Relaxed structures from a DFT study of Ag on Si's site in ZrSiO4 (I41/amd)

They can include metastable forms and reference structures, such as a clean host or a free molecule. Learned potentials proposed many of the starting structures, and made any amorphous part.

A periodic cell (AgO64Si15Zr16, charge -3), relaxed in r2SCAN with forces of up to 0.12 eV/Å left:
96
Lattice="6.6226 -6.6226 5.988 6.6226 6.6226 5.988 -6.6226 -6.6226 5.988" pbc="T T T"
O -1.245 -1.635 2.711
O 1.217 -1.642 2.668
Si 0.004 -1.662 3.737
Zr 3.17 1.656 3.779
O 3.3 -2.873 4.171
O 3.32 -0.446 4.181
O 0 -2.917 4.782
O 0.107 -0.532 4.893
Zr 0.012 -4.986 5.236
Si 3.313 -1.662 5.24
O -4.445 -5.065 5.58
O -2.058 -4.975 5.688
O 2.097 -4.975 5.669
O 4.524 -4.921 5.666
O 4.538 1.659 5.688
O 2.091 1.656 5.795
O 2.109 -1.676 6.324
O 4.526 -1.677 6.309
Zr 6.639 -1.677 6.634
Si -3.312 -4.976 6.734
Zr 0.011 -1.681 6.724
Zr 6.616 5.101 6.691
Si 3.316 -4.972 6.75
O 7.091 -3.566 6.782
Si 3.347 1.659 6.778
O 6.665 -6.24 6.933
O 0.008 -6.195 7.144
O 0.015 -3.768 7.149
O 6.639 0.449 7.153
O 6.614 2.892 7.174
O -3.336 -6.19 7.801
O 3.293 -6.211 7.783
O -3.337 -3.728 7.762
O 3.265 -3.75 7.817
O 3.358 0.424 7.83
O 3.362 2.88 7.846
Zr -3.343 -8.252 8.231
Zr 3.309 -8.266 8.233
Si -0.015 -4.985 8.238
Ag 5.991 -4.369 8.235
Zr 3.319 -1.669 8.23
Si 6.633 1.665 8.22
O 1.204 -8.252 8.606
O -1.25 -8.197 8.592
O -1.231 -1.714 8.611
O 1.225 -1.704 8.629
O 5.4 -1.623 8.642
O 7.861 -1.643 8.677
O -1.242 -4.965 9.284
O 1.2 -4.992 9.306
O 5.418 1.635 9.311
O 7.844 1.64 9.314
O 7.888 -5.006 9.525
Si -0.031 -8.232 9.657
O 5.212 -5.478 9.691
Si -0.011 -1.697 9.681
Si 6.622 -1.669 9.708
Zr 3.329 1.641 9.734
Zr 3.328 -4.99 9.824
Zr 9.95 1.661 9.753
O 3.187 -7.099 10.138
O 3.327 -2.876 10.147
O 9.939 -2.864 10.146
O 3.326 -0.457 10.137
O 3.294 -9.519 10.182
O 9.95 -0.431 10.168
O -0.095 -9.483 10.633
O -0.012 -0.442 10.664
O -0.008 -7.038 10.758
O -0.008 -2.89 10.769
O 6.57 -2.876 10.793
O 6.622 -0.449 10.789
Si 3.304 -8.279 11.223
Zr 6.624 -5.033 11.18
Zr -0.029 -4.947 11.223
Si 3.312 -1.663 11.218
Si 9.932 -1.659 11.223
Zr 0.058 -11.597 11.267
O 2.064 -4.965 11.689
O 4.508 -4.858 11.812
O 4.547 -8.264 12.261
O 2.125 -8.175 12.311
O 2.096 -1.673 12.277
O 4.521 -1.652 12.289
O 8.703 -1.677 12.276
O 11.136 -1.665 12.301
Zr 6.612 -1.678 12.695
Si 3.258 -4.938 12.789
O 6.616 -6.214 13.171
O 6.625 -3.73 13.173
O 3.283 -6.177 13.837
O 3.22 -3.723 13.858
Zr 3.293 -8.283 14.213
Si 6.619 -4.97 14.218
O 5.38 -4.972 15.263
O 7.864 -4.974 15.262

A periodic cell (AgO64Si15Zr16, charge -1), relaxed in r2SCAN with forces of up to 0.30 eV/Å left:
96
Lattice="6.6226 -6.6226 5.988 6.6226 6.6226 5.988 -6.6226 -6.6226 5.988" pbc="T T T"
O 1.204 -1.617 2.65
O -1.239 -1.623 2.702
Si 0.004 -1.642 3.742
Zr 3.203 1.665 3.756
O 3.306 -2.862 4.154
O 3.293 -0.433 4.182
O 0.006 -2.893 4.788
O 0.099 -0.494 4.882
Zr -0.005 -4.971 5.235
Si 3.322 -1.658 5.239
O -4.481 -5.078 5.589
O 4.523 -4.911 5.645
O -2.081 -4.978 5.683
O 2.088 -4.95 5.688
O 4.528 1.661 5.673
O 2.093 1.626 5.756
O 2.126 -1.714 6.337
O 4.553 -1.657 6.294
Zr 6.658 -1.602 6.648
Si -3.332 -4.979 6.729
Si 3.327 -4.988 6.739
Zr 0.014 -1.672 6.724
Zr 6.607 5.066 6.718
O 7.008 -3.612 6.81
Si 3.337 1.642 6.767
O 6.492 -6.189 6.943
O -0.013 -6.189 7.144
O -0.011 -3.757 7.143
O 6.606 0.461 7.171
O 6.607 2.905 7.171
O -3.356 -6.178 7.822
O 3.292 -6.215 7.791
O 3.444 -3.795 7.849
O -3.352 -3.735 7.768
O 3.371 0.407 7.822
O 3.334 2.862 7.835
Zr -3.336 -8.261 8.227
Zr 3.309 -8.289 8.23
Si -0.039 -4.971 8.224
Ag 6.178 -4.528 8.229
Zr 3.324 -1.676 8.228
Si 6.621 1.688 8.236
O -1.242 -8.212 8.622
O 1.21 -8.243 8.608
O 5.446 -1.808 8.609
O -1.214 -1.687 8.625
O 1.242 -1.722 8.638
O 7.863 -1.638 8.667
O -1.258 -4.955 9.287
O 1.188 -4.959 9.288
O 5.405 1.661 9.316
O 7.838 1.66 9.316
O 7.838 -4.851 9.516
O 5.258 -5.353 9.649
Si -0.011 -8.229 9.674
Si 0.007 -1.689 9.692
Si 6.637 -1.68 9.72
Zr 3.322 1.635 9.737
Zr 9.934 1.665 9.745
Zr 3.249 -5.008 9.809
O 3.231 -7.091 10.145
O 9.952 -2.865 10.14
O 3.366 -0.48 10.121
O 3.297 -9.521 10.173
O 3.304 -2.902 10.165
O 9.955 -0.426 10.176
O -0.023 -9.469 10.686
O 0.023 -0.445 10.704
O 0.006 -7.021 10.765
O -0.011 -2.877 10.789
O 6.567 -2.876 10.814
O 6.593 -0.44 10.769
Zr 0.033 -11.602 11.188
Si 3.314 -8.288 11.223
Zr -0.047 -4.926 11.222
Si 3.308 -1.673 11.222
Si 9.934 -1.662 11.224
Zr 6.629 -5.007 11.259
O 2.049 -4.981 11.682
O 4.497 -4.95 11.761
O 4.547 -8.272 12.274
O 2.117 -8.205 12.303
O 4.512 -1.659 12.305
O 8.698 -1.676 12.272
O 11.137 -1.687 12.307
O 2.081 -1.642 12.277
Zr 6.605 -1.664 12.701
Si 3.258 -4.963 12.773
O 6.627 -6.211 13.177
O 6.615 -3.739 13.165
O 3.27 -6.184 13.838
O 3.237 -3.733 13.825
Zr 3.315 -8.282 14.218
Si 6.618 -4.969 14.218
O 5.388 -4.964 15.271
O 7.859 -4.977 15.26

A periodic cell (AgO64Si15Zr16, charge +1), relaxed in r2SCAN with forces of up to 0.28 eV/Å left:
96
Lattice="6.6226 -6.6226 5.988 6.6226 6.6226 5.988 -6.6226 -6.6226 5.988" pbc="T T T"
O 1.193 -1.619 2.639
O -1.219 -1.673 2.67
Si 0 -1.657 3.752
Zr 3.414 1.609 3.846
O 3.312 -2.902 4.154
O 3.301 -0.475 4.159
O 0.007 -2.905 4.79
O 0.029 -0.5 4.881
Zr 0.013 -4.966 5.227
Si 3.281 -1.683 5.23
O 4.523 -5.102 5.583
O -4.627 -5.009 5.742
O -2.129 -4.972 5.661
O 2.102 -4.952 5.661
O 4.606 1.624 5.708
O 2.148 1.613 5.824
O 2.085 -1.709 6.334
O 4.508 -1.586 6.269
Zr 6.574 -1.565 6.573
Si -3.338 -5.002 6.747
Si 3.35 -4.997 6.71
O 6.284 -3.576 6.697
Zr 0.002 -1.659 6.756
Si 3.401 1.633 6.808
Zr 6.607 4.852 6.779
O 0.002 -6.168 7.104
O -0.003 -3.732 7.149
O 6.683 0.446 7.159
O 6.625 2.861 7.161
O -3.309 -6.209 7.821
O 3.293 -6.205 7.794
O -3.369 -3.774 7.822
O 3.412 -3.777 7.788
O 3.417 2.871 7.849
O 3.398 0.419 7.874
Zr -3.307 -8.288 8.213
Zr 3.298 -8.289 8.23
O 6.046 -5.723 8.195
Si 0.021 -4.963 8.195
Ag 7.286 -4.194 8.176
Zr 3.313 -1.67 8.229
Si 6.635 1.639 8.244
O -1.229 -8.18 8.57
O 1.223 -8.167 8.556
O 7.809 -1.973 8.613
O 5.398 -1.615 8.605
O -1.212 -1.585 8.706
O 1.218 -1.597 8.706
O -1.172 -4.956 9.288
O 1.241 -4.954 9.265
O 5.422 1.634 9.317
O 7.856 1.662 9.3
O 5.397 -5.335 9.396
Si 0.003 -8.163 9.604
O 8.041 -5.064 9.679
Zr 3.293 -4.996 9.705
Si 6.583 -1.714 9.695
Zr 3.329 1.636 9.748
Zr 9.922 1.632 9.703
Si 0.006 -1.573 9.792
O 3.308 -2.89 10.129
O 9.857 -0.475 10.115
O 3.275 -9.522 10.167
O 3.277 -7.087 10.152
O 10.028 -2.901 10.162
O 3.284 -0.446 10.174
O 0.028 -9.421 10.579
O 0.001 -6.989 10.729
O 6.692 -0.472 10.735
O 6.518 -2.935 10.757
O -0.003 -2.842 10.818
O 0 -0.391 10.95
Zr -0.049 -11.442 11.062
Si 3.296 -8.298 11.231
Zr 0.049 -4.93 11.192
Si 3.288 -1.681 11.219
Si 9.945 -1.676 11.215
Zr 6.695 -5.035 11.277
O 2.103 -4.959 11.634
O 4.546 -4.982 11.608
O 2.074 -8.284 12.297
O 4.522 -8.314 12.31
O 2.067 -1.68 12.302
O 4.517 -1.668 12.27
O 8.72 -1.728 12.268
O 11.163 -1.617 12.301
Si 3.339 -4.978 12.695
Zr 6.616 -1.656 12.654
O 6.641 -3.724 13.135
O 6.629 -6.191 13.157
O 3.304 -6.205 13.768
O 3.323 -3.761 13.773
Zr 3.349 -8.29 14.217
Si 6.648 -4.947 14.183
O 5.408 -4.955 15.234
O 7.862 -4.956 15.259

A periodic cell (AgO64Si15Zr16, charge +3), relaxed in r2SCAN with forces of up to 0.51 eV/Å left:
96
Lattice="6.6226 -6.6226 5.988 6.6226 6.6226 5.988 -6.6226 -6.6226 5.988" pbc="T T T"
O -1.199 -1.584 2.628
O 1.202 -1.574 2.631
Si 0.002 -1.623 3.734
O 1.418 1.343 3.65
Zr 3.457 1.585 3.855
O 3.3 -2.91 4.155
O 3.36 -0.479 4.182
O 0.005 -2.868 4.772
O -0.054 -0.435 4.839
Zr 0.018 -4.964 5.225
Si 3.296 -1.701 5.239
O 4.541 -5.069 5.611
O -4.615 -5.084 5.712
O 2.101 -4.966 5.662
O -2.112 -4.942 5.664
O 4.588 1.627 5.703
O 2.132 1.639 5.793
O 2.077 -1.676 6.315
O 4.52 -1.663 6.295
Si -3.326 -5.058 6.712
Si 3.34 -4.995 6.715
Zr -0.01 -1.663 6.746
Zr 6.575 -1.533 6.676
Zr 6.622 4.829 6.75
O 6.379 -3.674 6.752
Si 3.384 1.637 6.801
O -0.009 -6.172 7.122
O 0.009 -3.731 7.139
O 6.646 0.461 7.155
O 6.632 2.861 7.167
O -3.248 -6.219 7.824
O 3.306 -6.199 7.808
O -3.53 -3.799 7.792
O 3.374 -3.781 7.804
O 3.398 2.867 7.845
O 3.382 0.415 7.853
Ag 7.623 -4.278 8.104
Zr -3.299 -8.305 8.222
Zr 3.299 -8.29 8.218
O 5.916 -5.389 8.178
Si 0.003 -4.957 8.189
Zr 3.302 -1.673 8.239
Si 6.631 1.646 8.254
O -1.215 -8.243 8.604
O 1.226 -8.192 8.607
O 7.821 -1.767 8.611
O 5.4 -1.655 8.615
O -1.22 -1.623 8.692
O 1.211 -1.609 8.691
O 1.201 -4.971 9.284
O -1.193 -4.925 9.276
O 5.419 1.645 9.32
O 7.852 1.644 9.304
O 5.384 -5.162 9.355
Si 0.004 -8.202 9.659
Zr 3.195 -4.989 9.721
Si 6.603 -1.684 9.7
Zr 3.337 1.633 9.737
Zr 9.914 1.634 9.716
Si 0 -1.61 9.772
O 3.299 -2.9 10.138
O 9.957 -2.915 10.139
O 9.902 -0.467 10.128
O 3.285 -9.516 10.154
O 3.316 -7.071 10.158
O 3.318 -0.45 10.165
O 0.031 -9.466 10.662
O 6.605 -2.96 10.705
O -0.027 -7.014 10.768
O 0.01 -2.871 10.807
O 6.638 -0.472 10.775
O -0.01 -0.423 10.924
Zr -0.043 -11.527 11.024
Si 3.293 -8.3 11.227
Zr 0.032 -4.946 11.209
Si 3.305 -1.681 11.22
Si 9.938 -1.689 11.21
Zr 6.692 -4.987 11.318
O 2.089 -4.971 11.644
O 4.541 -4.969 11.6
O 2.058 -8.278 12.282
O 4.505 -8.332 12.325
O 2.082 -1.669 12.298
O 4.534 -1.698 12.276
O 8.718 -1.705 12.279
O 11.165 -1.664 12.285
Si 3.337 -4.969 12.695
Zr 6.625 -1.638 12.679
O 6.62 -6.187 13.145
O 6.645 -3.727 13.132
O 3.315 -6.193 13.77
O 3.314 -3.762 13.777
Zr 3.329 -8.237 14.219
Si 6.641 -4.951 14.18
O 5.405 -4.959 15.231
O 7.856 -4.967 15.25

A periodic cell (AgO64Si15Zr16, charge -2, atomic moments summing to 0.9 μB), relaxed in r2SCAN with forces of up to 0.43 eV/Å left:
96
Lattice="6.6226 -6.6226 5.988 6.6226 6.6226 5.988 -6.6226 -6.6226 5.988" pbc="T T T"
O -1.241 -1.625 2.705
O 1.21 -1.63 2.661
Si 0.003 -1.65 3.74
Zr 3.182 1.656 3.772
O 3.308 -2.867 4.163
O 3.307 -0.442 4.18
O 0.003 -2.903 4.786
O 0.092 -0.51 4.887
Zr 0.001 -4.976 5.234
Si 3.318 -1.661 5.24
O -4.464 -5.069 5.584
O -2.071 -4.976 5.686
O 2.093 -4.959 5.682
O 4.527 -4.921 5.658
O 4.532 1.659 5.68
O 2.089 1.637 5.782
O 2.117 -1.697 6.33
O 4.542 -1.663 6.299
Zr 6.652 -1.632 6.625
Si -3.325 -4.978 6.732
Si 3.324 -4.981 6.747
Zr 0.01 -1.673 6.721
Zr 6.616 5.09 6.701
O 7.028 -3.569 6.774
Si 3.342 1.648 6.774
O 6.588 -6.222 6.929
O -0.002 -6.19 7.139
O -0.001 -3.76 7.143
O 6.617 0.458 7.167
O 6.608 2.899 7.176
O -3.344 -6.185 7.811
O 3.294 -6.213 7.79
O 3.373 -3.777 7.84
O -3.35 -3.733 7.767
O 3.369 0.415 7.829
O 3.349 2.869 7.841
Zr -3.341 -8.257 8.226
Zr 3.313 -8.278 8.235
Si -0.03 -4.976 8.227
Ag 6.138 -4.489 8.229
Zr 3.323 -1.676 8.228
Si 6.626 1.679 8.233
O -1.245 -8.196 8.602
O 1.208 -8.238 8.6
O -1.221 -1.702 8.618
O 1.234 -1.72 8.63
O 5.425 -1.728 8.619
O 7.861 -1.644 8.669
O -1.251 -4.959 9.283
O 1.192 -4.969 9.292
O 5.408 1.65 9.316
O 7.84 1.651 9.32
O 7.871 -4.942 9.53
Si -0.019 -8.223 9.658
O 5.218 -5.376 9.684
Si 0 -1.693 9.685
Si 6.63 -1.676 9.712
Zr 3.323 1.638 9.74
Zr 3.281 -5.002 9.835
Zr 9.941 1.663 9.751
O 3.213 -7.095 10.143
O 9.947 -2.866 10.142
O 3.348 -0.47 10.128
O 3.297 -9.52 10.177
O 3.31 -2.891 10.16
O 9.952 -0.43 10.174
O -0.055 -9.472 10.643
O 0.012 -0.441 10.677
O 0 -7.022 10.756
O -0.01 -2.882 10.779
O 6.572 -2.879 10.8
O 6.606 -0.445 10.776
Zr 0.048 -11.595 11.22
Si 3.311 -8.284 11.224
Zr 6.62 -5.022 11.228
Zr -0.041 -4.931 11.222
Si 3.31 -1.669 11.22
Si 9.935 -1.663 11.224
O 2.049 -4.974 11.692
O 4.499 -4.918 11.805
O 4.546 -8.272 12.27
O 2.121 -8.186 12.304
O 2.089 -1.656 12.278
O 4.518 -1.659 12.295
O 8.702 -1.679 12.274
O 11.137 -1.678 12.305
Zr 6.607 -1.67 12.693
Si 3.25 -4.954 12.79
O 6.623 -6.213 13.177
O 6.618 -3.734 13.168
O 3.264 -6.182 13.847
O 3.222 -3.728 13.846
Zr 3.304 -8.285 14.212
Si 6.617 -4.968 14.217
O 5.384 -4.968 15.268
O 7.862 -4.973 15.258

A periodic cell (AgO64Si15Zr16, atomic moments summing to 0.9 μB), relaxed in r2SCAN with forces of up to 0.30 eV/Å left:
96
Lattice="6.6226 -6.6226 5.988 6.6226 6.6226 5.988 -6.6226 -6.6226 5.988" pbc="T T T"
O -1.229 -1.615 2.69
O 1.199 -1.608 2.652
Zr 3.285 1.662 3.732
Si 0.001 -1.64 3.752
O 3.309 -2.857 4.156
O 3.291 -0.425 4.179
O 0 -2.892 4.792
O 0.089 -0.485 4.886
Zr -0.006 -4.967 5.234
Si 3.318 -1.653 5.24
O -4.488 -5.067 5.585
O 4.533 -4.924 5.65
O -2.082 -4.973 5.68
O 2.09 -4.943 5.688
O 2.082 1.645 5.696
O 4.52 1.665 5.657
O 2.121 -1.712 6.339
O 4.551 -1.645 6.296
Si -3.334 -4.976 6.72
Si 3.329 -4.984 6.737
Zr 0.009 -1.672 6.731
Zr 6.652 -1.585 6.66
Si 3.315 1.649 6.741
Zr 6.611 4.987 6.741
O 7.003 -3.624 6.804
O 6.511 -6.15 6.956
O -0.009 -6.184 7.14
O -0.011 -3.749 7.147
O 6.598 0.465 7.169
O 6.606 2.897 7.175
O -3.364 -6.173 7.821
O 3.294 -6.206 7.799
O 3.459 -3.793 7.849
O -3.36 -3.745 7.78
O 3.343 0.418 7.802
O 3.317 2.865 7.815
Zr -3.33 -8.269 8.226
Zr 3.301 -8.287 8.233
Si -0.03 -4.968 8.215
Ag 6.247 -4.595 8.229
Zr 3.318 -1.67 8.228
Si 6.617 1.68 8.245
O -1.242 -8.203 8.622
O 1.208 -8.237 8.611
O 5.443 -1.82 8.609
O -1.217 -1.669 8.644
O 1.231 -1.692 8.658
O 7.855 -1.643 8.66
O -1.25 -4.956 9.283
O 1.185 -4.952 9.29
O 5.397 1.662 9.312
O 7.834 1.658 9.319
O 7.8 -4.867 9.504
Si -0.013 -8.218 9.675
O 5.274 -5.347 9.654
Si -0.001 -1.666 9.717
Si 6.633 -1.681 9.722
Zr 3.322 1.64 9.728
Zr 9.927 1.667 9.747
Zr 3.235 -5.001 9.8
O 3.243 -7.081 10.149
O 9.946 -2.871 10.139
O 3.365 -0.473 10.118
O 3.301 -9.515 10.163
O 3.293 -2.9 10.163
O 9.947 -0.429 10.172
O -0.03 -9.457 10.693
O 0.002 -7.012 10.768
O -0.016 -2.871 10.802
O 6.578 -2.885 10.81
O 0.003 -0.434 10.764
O 6.588 -0.441 10.769
Zr 0.035 -11.563 11.142
Si 3.314 -8.287 11.223
Zr -0.041 -4.93 11.223
Si 3.302 -1.669 11.221
Si 9.935 -1.663 11.224
Zr 6.588 -5.009 11.308
O 2.039 -4.976 11.68
O 4.484 -4.943 11.754
O 4.541 -8.277 12.285
O 2.108 -8.215 12.297
O 4.508 -1.66 12.303
O 8.701 -1.673 12.276
O 11.144 -1.676 12.308
O 2.073 -1.638 12.279
Zr 6.604 -1.655 12.698
Si 3.246 -4.96 12.773
O 6.62 -6.202 13.178
O 6.608 -3.733 13.166
O 3.264 -6.181 13.836
O 3.23 -3.732 13.826
Zr 3.314 -8.273 14.214
Si 6.61 -4.961 14.217
O 5.384 -4.958 15.271
O 7.851 -4.971 15.258

A periodic cell (AgO64Si15Zr16, charge +2, atomic moments summing to 0.9 μB), relaxed in r2SCAN with forces of up to 0.64 eV/Å left:
96
Lattice="6.6226 -6.6226 5.988 6.6226 6.6226 5.988 -6.6226 -6.6226 5.988" pbc="T T T"
O -1.201 -1.609 2.636
O 1.198 -1.56 2.64
Si -0.003 -1.632 3.746
O 1.427 1.283 3.682
Zr 3.422 1.585 3.883
O 3.294 -2.909 4.149
O 3.386 -0.486 4.187
O 0.019 -2.884 4.775
O -0.075 -0.464 4.872
Zr 0.024 -4.963 5.227
Si 3.299 -1.706 5.24
O 4.548 -5.05 5.621
O -4.594 -5.099 5.681
O 2.108 -4.965 5.658
O -2.111 -4.912 5.686
O 4.592 1.637 5.713
O 2.151 1.655 5.819
O 2.082 -1.673 6.32
O 4.519 -1.686 6.297
Zr 6.592 -1.576 6.623
Si -3.339 -5.05 6.719
Si 3.343 -4.992 6.719
O 6.519 -3.629 6.725
Zr -0.005 -1.66 6.755
Si 3.397 1.642 6.822
Zr 6.62 4.83 6.755
O -0.01 -6.161 7.108
O 0.014 -3.725 7.143
O 6.642 0.451 7.148
O 6.637 2.857 7.174
O -3.254 -6.224 7.815
O 3.294 -6.201 7.807
O -3.629 -3.813 7.804
O 3.364 -3.785 7.814
O 3.396 0.414 7.864
O 3.419 2.872 7.862
Ag 7.549 -4.399 8.12
Zr -3.296 -8.299 8.218
Zr 3.301 -8.287 8.22
O 5.841 -5.448 8.181
Si -0.014 -4.954 8.188
Zr 3.312 -1.678 8.24
Si 6.634 1.627 8.251
O -1.22 -8.191 8.559
O 1.228 -8.156 8.575
O 7.827 -1.753 8.603
O 5.397 -1.673 8.614
O -1.222 -1.61 8.699
O 1.211 -1.593 8.7
O 1.186 -4.97 9.284
O -1.216 -4.917 9.266
O 5.427 1.636 9.328
O 7.859 1.635 9.3
O 5.369 -5.203 9.392
Si -0.004 -8.166 9.615
Zr 3.181 -4.991 9.725
Si 6.608 -1.695 9.685
Zr 3.339 1.631 9.748
Zr 9.924 1.633 9.716
Si -0.002 -1.586 9.783
O 3.281 -2.905 10.138
O 9.967 -2.908 10.138
O 9.901 -0.463 10.13
O 3.277 -9.513 10.154
O 3.328 -7.071 10.157
O 3.326 -0.454 10.169
O 0.001 -9.426 10.589
O -0.028 -6.992 10.741
O 6.62 -2.965 10.701
O 0.007 -2.86 10.81
O 6.641 -0.478 10.765
O -0.01 -0.404 10.939
Zr -0.028 -11.456 11.038
Si 3.305 -8.298 11.226
Zr 0.024 -4.944 11.213
Si 3.299 -1.687 11.218
Si 9.945 -1.685 11.208
Zr 6.715 -5.003 11.316
O 2.089 -4.972 11.647
O 4.543 -4.968 11.601
O 4.506 -8.36 12.334
O 2.071 -8.247 12.272
O 2.081 -1.672 12.302
O 4.533 -1.709 12.263
O 8.724 -1.713 12.272
O 11.166 -1.656 12.289
Si 3.343 -4.97 12.696
Zr 6.624 -1.636 12.658
O 6.645 -3.719 13.131
O 6.627 -6.178 13.151
O 3.323 -6.195 13.769
O 3.313 -3.761 13.776
Zr 3.314 -8.246 14.216
Si 6.643 -4.939 14.185
O 7.866 -4.95 15.245
O 5.405 -4.949 15.231

A periodic cell (AgO64Si15Zr16, charge +1), relaxed in r2SCAN with forces of up to 0.27 eV/Å left:
96
Lattice="6.6226 -6.6226 5.988 6.6226 6.6226 5.988 -6.6226 -6.6226 5.988" pbc="T T T"
O -1.198 -1.581 2.63
O 1.217 -1.611 2.669
Si -0.007 -1.636 3.739
Zr 3.381 1.644 3.773
O 3.315 -2.88 4.165
O 3.339 -0.44 4.163
O -0.013 -2.881 4.784
O -0.078 -0.459 4.858
Zr -0.005 -4.97 5.227
Si 3.305 -1.66 5.232
O 4.506 -5.045 5.601
O -4.534 -4.908 5.625
O -2.101 -4.954 5.681
O 2.084 -4.975 5.677
O 2.119 1.683 5.744
O 4.561 1.65 5.67
O 2.083 -1.651 6.297
O 4.527 -1.629 6.3
Si -3.343 -4.972 6.728
Si 3.331 -4.973 6.721
Zr -0.015 -1.679 6.719
Zr 6.61 -1.589 6.685
Zr 6.621 4.913 6.713
O 6.795 -6.183 6.837
O 6.306 -3.711 6.809
Si 3.361 1.66 6.767
O -0.005 -6.184 7.132
O -0.003 -3.754 7.136
O 6.619 0.447 7.164
O 6.627 2.869 7.17
O -3.348 -6.193 7.798
O 3.385 -6.165 7.829
O -3.422 -3.78 7.841
O 3.355 -3.75 7.791
O 3.353 0.435 7.827
O 3.379 2.887 7.823
Zr -3.312 -8.284 8.219
Zr 3.317 -8.272 8.227
Si 0.001 -4.97 8.204
Ag 6.722 -4.875 8.226
Zr 3.307 -1.655 8.226
Si 6.617 1.656 8.247
O -1.222 -8.234 8.623
O 1.23 -8.211 8.627
O 7.805 -1.763 8.61
O -1.235 -1.712 8.641
O 1.214 -1.7 8.63
O 5.396 -1.69 8.652
O -1.209 -4.967 9.284
O 1.216 -4.964 9.278
O 7.835 1.649 9.313
O 5.401 1.651 9.315
O 7.884 -5.282 9.644
O 5.409 -4.795 9.611
Si 0.003 -8.228 9.682
Zr 3.261 -4.967 9.735
Si -0.005 -1.695 9.697
Si 6.615 -1.685 9.724
Zr 9.908 1.643 9.727
Zr 3.322 1.665 9.738
O 3.324 -9.478 10.131
O 3.288 -2.881 10.144
O 9.897 -0.463 10.121
O 3.32 -7.043 10.164
O 9.923 -2.896 10.159
O 3.295 -0.435 10.156
O 0.022 -9.469 10.707
O -0.014 -0.449 10.724
O -0.008 -7.028 10.779
O 0.002 -2.894 10.792
O 6.683 -2.878 10.826
O 6.634 -0.443 10.771
Zr -0.015 -11.579 11.069
Si 3.302 -8.277 11.221
Zr 0.006 -4.96 11.216
Si 3.304 -1.661 11.218
Si 9.933 -1.662 11.217
Zr 6.632 -4.983 11.369
O 2.072 -4.965 11.644
O 4.519 -4.974 11.712
O 2.068 -8.287 12.277
O 4.503 -8.314 12.315
O 2.084 -1.676 12.29
O 4.53 -1.669 12.279
O 8.733 -1.641 12.308
O 11.167 -1.648 12.273
Si 3.272 -4.969 12.739
Zr 6.627 -1.643 12.699
O 6.62 -6.208 13.18
O 6.624 -3.729 13.177
O 3.257 -6.2 13.794
O 3.266 -3.752 13.807
Zr 3.297 -8.289 14.211
Si 6.622 -4.966 14.213
O 5.381 -4.97 15.246
O 7.859 -4.962 15.25

A periodic cell (AgO64Si15Zr16, atomic moments summing to 0.9 μB), relaxed in r2SCAN with forces of up to 0.27 eV/Å left:
96
Lattice="6.6226 -6.6226 5.988 6.6226 6.6226 5.988 -6.6226 -6.6226 5.988" pbc="T T T"
O 0.387 0.31 0.828
O -1.167 -1.519 2.636
O 1.253 -1.644 2.685
Si 0.03 -1.63 3.744
Zr 3.305 1.654 3.735
O 3.345 -2.877 4.195
O 3.349 -0.434 4.162
O -0.002 -2.868 4.791
O -0.044 -0.429 4.833
Zr 0.014 -4.965 5.245
Si 3.336 -1.643 5.245
O -4.466 -4.863 5.591
O -2.062 -4.956 5.687
O 2.112 -4.982 5.699
O 4.553 -5.023 5.659
O 4.541 1.65 5.661
O 2.102 1.664 5.699
O 2.102 -1.635 6.296
O 4.545 -1.629 6.329
Si -3.314 -4.956 6.728
Si 3.35 -4.95 6.748
Zr 0.005 -1.656 6.719
Si 3.331 1.66 6.746
Zr 6.665 4.899 6.67
Zr 6.634 -1.67 6.755
O 6.546 -3.771 6.966
O 0.011 -3.749 7.149
O 0.01 -6.182 7.157
O 6.628 0.417 7.185
O 6.626 2.85 7.18
O -3.33 -6.192 7.781
O -3.344 -3.759 7.829
O 3.335 -3.725 7.806
O 3.338 0.445 7.821
O 3.358 2.891 7.807
O 3.461 -6.146 7.855
Zr -3.292 -8.279 8.24
Zr 3.335 -8.267 8.239
Ag 6.244 -5.358 8.239
Si -0.009 -4.963 8.224
Zr 3.323 -1.647 8.24
Si 6.639 1.637 8.255
O -1.221 -1.728 8.63
O 1.228 -1.697 8.62
O 7.843 -1.695 8.648
O -1.199 -8.26 8.655
O 1.247 -8.241 8.67
O 5.409 -1.683 8.699
O -1.23 -4.974 9.293
O 1.204 -4.976 9.3
O 5.419 1.655 9.32
O 7.853 1.656 9.33
O 7.824 -5.078 9.509
Si 0.016 -8.268 9.73
O 5.289 -4.593 9.662
Si 0.008 -1.712 9.682
Zr 3.343 1.673 9.733
Zr 3.253 -4.937 9.809
Si 6.645 -1.668 9.751
Zr 9.947 1.649 9.759
O 3.373 -9.46 10.127
O 3.328 -7.033 10.175
O 3.257 -2.851 10.157
O 9.94 -2.885 10.178
O 9.941 -0.452 10.152
O 3.315 -0.417 10.177
O -0.01 -0.473 10.697
O 0.018 -9.498 10.776
O 0.004 -7.06 10.817
O 0.02 -2.919 10.777
O 6.651 -0.417 10.792
O 6.738 -2.824 10.885
Zr 0.055 -11.611 11.155
Si 3.323 -8.265 11.229
Zr -0.017 -4.996 11.234
Si 9.959 -1.656 11.236
Si 3.332 -1.647 11.233
Zr 6.61 -4.925 11.31
O 2.061 -4.957 11.688
O 4.506 -4.986 11.773
O 2.094 -8.282 12.287
O 4.527 -8.283 12.314
O 2.128 -1.726 12.308
O 4.561 -1.663 12.291
O 11.191 -1.652 12.291
O 8.764 -1.607 12.338
Zr 6.652 -1.636 12.732
Si 3.265 -4.97 12.785
O 6.628 -6.197 13.17
O 6.637 -3.734 13.185
O 3.25 -6.2 13.836
O 3.278 -3.75 13.849
Zr 3.312 -8.289 14.226
Si 6.628 -4.973 14.227
O 5.405 -4.976 15.283
O 7.868 -4.967 15.269
